Calculated properties

1. lanthanum zirconate (Cmc21): G0W0 with spin-orbit coupling calculated energy gap 6.09 eV
2. cubic perovskite RbPbCl3 (Pm-3m): r2SCAN E_form -1.70 eV per atom
3. Sc4Ru7Ge6 (Im-3m): r2SCAN V/N 15.7 Å³ per atom
4. 2H-aluminum nitride: HSE06 E_form -1.51 eV per atom [observed: formation enthalpy -76.1 kcal/mol, or -1.65 eV/atom (298 K, dissociation pressure)]
5. swedenborgite BaCaFe4O7 (Pna21): r²SCAN+U V/N 14.0 Å³ per atom
6. ZrTi5N6 (C2/m), compare: mixture: RPBE V_0 (RPBE) 10.23 Å³ per atom, E_form (GGA-RPBE) -1.495 eV per atom
7. CaMgS2 (R-3m): HSE06 calculated E_g^dir 4.69 eV
8. zinc-blende indium antimonide (F-43m): r²SCAN+rVV10 G 22.5 GPa, Young's modulus (Y) 57.9 GPa [observed: shear modulus 23 GPa (isotropic average), Young's modulus 61.9 GPa (zincblende, isotropic polycrystal average)]
9. RuAsTe (P21/c): G0W0 from r²SCAN (with r²SCAN's spin-orbit coupling added) calculated lowest direct G₀W₀ quasiparticle gap including SOC 1.58 eV, calculated offset of the smallest direct gap above the band gap in G0W0 with SOC 0.26 eV
10. pyrochlore gadolinium stannate: r2SCAN K_0 185 GPa [observed: bulk modulus 192.8 GPa (powder, ultrasonic resonance)]
11. CaCr2Se4 (P2/m): r2SCAN (remark: the magnetic order is undecided) magnetic moment 0.86 μ_B/atom
12. matlockite-type barium fluorobromide: HSE06 calculated E_g^dir 6.09 eV [observed: band gap 8.3 eV (excitation spectrum threshold)]
13. ordered Sr0.5Ca0.5F2 (I41/amd): the RPA on formation and cohesion (on r²SCAN's orbitals) atomisation energy per atom within the random phase approximation (RPA) 5.18 eV per atom, compound formation energy from RPA total energies -4.18 eV per atom
14. γ-CuI (F-43m): r2SCAN K_0 44 GPa [observed: bulk modulus 35.5 GPa]
15. ordered Sn0.5Ge0.5Se (Pmc21): HSE06 calculated energy gap 1.13 eV
16. ThAl4C4 (I4/m), (130) surface plane: r2SCAN valence band maximum below the vacuum level 4.24 eV
17. Bi14O16(SO2)(SO4)4 (C2): r²SCAN+rVV10 calculated energy gap 1.30 eV
18. Cs2Ca2TeO6 (C2/m): HSE06 calculated E_g^dir 4.67 eV
19. LuAs3O9 (Cc): HSE06 calculated energy gap 5.33 eV
20. Sc2TiO5 (Cmcm): r2SCAN G 70 GPa, Young's modulus (Y) 185 GPa
21. Eu3Ir4Ge4 (I-43m): r2SCAN (remark: the magnetic order is undecided) maximum magnetic moment on an individual atom 6.74 Bohr magnetons, μ_0M 0.00 T, absolute spin polarisation at the Fermi level 0.00 %, energy of the lowest non-ferromagnetic order relative to the ferromagnetic state -5 meV per magnetic atom
22. TaNiPt2 (Pmmn), (100) surface, no spin: r2SCAN WF 4.99 eV
23. Cu2CdGeTeSe3 (Cm): HSE06 calculated E_g^dir 0.79 eV, calculated band gap including spin-orbit coupling 0.67 eV
24. K2PtTe2 (Immm): r2SCAN E_form -0.97 eV per atom
25. Bi2Po3 (R-3m): the RPA on formation and cohesion (on r²SCAN's orbitals) atomisation energy per atom within the random phase approximation (RPA) 2.55 eV per atom, compound formation energy from RPA total energies -0.191 eV per atom
26. ZrRhGa5 (P4/mmm): r2SCAN K_0 119 GPa
27. MgCr2O4 (Fd-3m): HSE06 magnetic moment 0.00 μ_B/atom
28. Cs4Ni3F10 (Cmce): r²SCAN+U E_form -2.67 eV per atom
29. Bi12SnO20 (I23): r2SCAN G 33.8 GPa, Young's modulus (Y) 85.3 GPa
30. NdCoSi3 (I4mm): r²SCAN, at 300 K with vibrations r2SCAN volume at 300 K including vibrational effects 16.42 Å³ per atom
31. rhombohedral Bi2Te3 (R-3m), (0001) surface: r²SCAN+rVV10 valence band maximum below the vacuum level 5.66 eV [observed: Bi2Te3 (R-3m): ionisation energy 5.3 eV (photoemission threshold)]
32. chalcopyrite-type BeSiP2: HSE06 calculated energy gap 1.87 eV